ScZrB4 (space group P6/mmm, No. 191) by the RPA on formation and cohesion (on PBEsol's orbitals) => RPA cohesive energy 6.24 eV/atom
NiMnS2 (space group Pmc21, No. 26) by r2SCAN+rVV10 => ρ_calc 3.97 g/cm^3, E_hull (compound itself excluded from the hull) 86 meV per atom, cohesion energy 4.35 eV/atom
Na3Fe2N4 (space group P-1, No. 2) by r²SCAN => shear modulus of elasticity 32 GPa, elastic modulus (E) 82 GPa
LaPt2Al3 (space group Cmcm, No. 63) by r²SCAN => average volume per atom 18.9 A^3/atom
RbSrBi (space group P4/nmm) by PBE => ρ_calc 4.32 g/cm^3, E_hull (compound itself excluded from the hull) -39 meV per atom, cohesion energy 2.33 eV/atom
Ba2FeRuO6 (space group P63mc, No. 186) by r²SCAN => E_form -2.20 eV/atom
B2 TiZn (space group Pm-3m) by PBE => E_form -0.20 eV/atom
Na2Al2As2O (space group P-6m2, No. 187), treated as non-magnetic by r²SCAN => average volume per atom 19.4 A^3/atom
VMoReB6 (space group P3m1, No. 156) by r²SCAN => net magnetization 0.00 μB per atom
InBr (space group Cmcm) by an optimally tuned hybrid with spin-orbit coupling => calculated VBM–CBM gap 1.59 eV; vs observed: band gap = 2.13 eV (an indirect exciton gap, at 2 K, by wavelength-modulated absorption, on a single crystal)
Cs2Ca2BrCl5 (space group Amm2, No. 38) by HSE06 => calculated direct band gap 5.90 eV
MgTe (space group P42/mnm) by HSE06 => calculated VBM–CBM gap 3.32 eV; vs observed: MgTe (phase not stated): band gap = 3.49 eV
LiHF2 (space group R-3m, No. 166) by HSE06 => calculated VBM–CBM gap 10.56 eV
Fe3O4 (space group Pm, No. 6) by r2SCAN+U => maximum atomic magnetic moment μ_max 3.93 μB, saturation magnetization 0.00 T, ferromagnetic stabilization energy relative to the lowest competing magnetic order -140 meV per magnetic atom; vs observed: Fe3O4 (Fd-3m): ordered moment = 3.82 μB (for Fe, A site, polarized neutron diffraction); Fe3O4 (magnetite, Fd-3m): saturation magnetisation = 0.603 T (298 K)
NbRhSi (space group Pnma) by PBEsol => ρ_calc 8.59 g/cm^3, density of states at the Fermi level 0.21 per eV per atom
WCl4 (space group Ccc2, No. 37) by r2SCAN+U+rVV10 => E_form -1.01 eV/atom; vs observed: WCl4 (C2/m): formation enthalpy = -443.08 kJ/mol, or -0.91845 eV/atom (298 K)
MnNi6CuH2 (space group Fm-3m, No. 225), double counting: fixed, kelvin: 600 by PBEsol+DMFT at 600 K with a fixed double counting => percentage of magnetic-ion-derived states at the poorer edge of the DMFT gap Eg, reported as 0 if Eg is zero or set by a wide band 0.0 %
Os4Be2Si3 (space group Cmmm, No. 65) by r²SCAN => ρ_calc 13.47 g/cm^3, cohesion energy 6.34 eV/atom, density of states at the Fermi level 0.336 per eV per atom
Be2B (space group P-62m, No. 189) by PBE => average volume per atom 7.2 A^3/atom; vs observed: Be2B (Fm-3m): volume = 8.49 Å³/atom (diffraction)
Pb6Te5I2 (space group P-1, No. 2) by r2SCAN+rVV10 => E_form -0.52 eV/atom
orthorhombic Mn2B by r²SCAN => calculated VBM–CBM gap 0.00 eV; vs observed: Mn2B (phase not stated): band gap = 0 eV (a metal, no gap)
half-Heusler UNiSn by PBE => ρ_calc 10.53 g/cm^3, cohesion energy 4.92 eV/atom, density of states at the Fermi level 1.871 per eV per atom
BaSr2SiO5 (space group I4/mcm, No. 140) by r²SCAN => E_form -3.22 eV/atom
K2OsBr6 (space group P21/c, No. 14) by r2SCAN+rVV10 => current spin polarization along the optimal direction 0.0 %, maximum altermagnetic spin splitting 0.00 eV, mean altermagnetic band splitting 0.000 eV, E(lowest non-altermagnetic order) − E(lowest altermagnetic order) -20.0 meV per magnetic atom
NiMn2Cl6 (space group Pnnm, No. 58) by r2SCAN+U => calculated VBM–CBM gap 2.30 eV
Ba2C2S (space group P4/nmm, No. 129), start: HSE06 by derived from G0W0 from HSE06 => Eg(G0W0) − Eg(HSE06) 1.12 eV
Fe5Cl14 (space group P-1, No. 2) by r2SCAN+rVV10 => average volume per atom 22.4 A^3/atom
Lu3Pt4Si4 (space group Immm) by r²SCAN => average volume per atom 17.8 A^3/atom
Mg3O(OH)4 (space group P-3m1) by vdW-DF-cx => net magnetization 0.00 μB per atom
AgScSe2 (space group R-3m, No. 166) by HSE06 => calculated direct band gap 2.52 eV
NiAl2SiO6 (space group R3, No. 146) by r2SCAN+U => calculated direct band gap 4.60 eV
Ag2MnF6 (space group P42/mnm, No. 136) by PBE => ρ_calc 4.58 g/cm^3, cohesion energy 3.58 eV/atom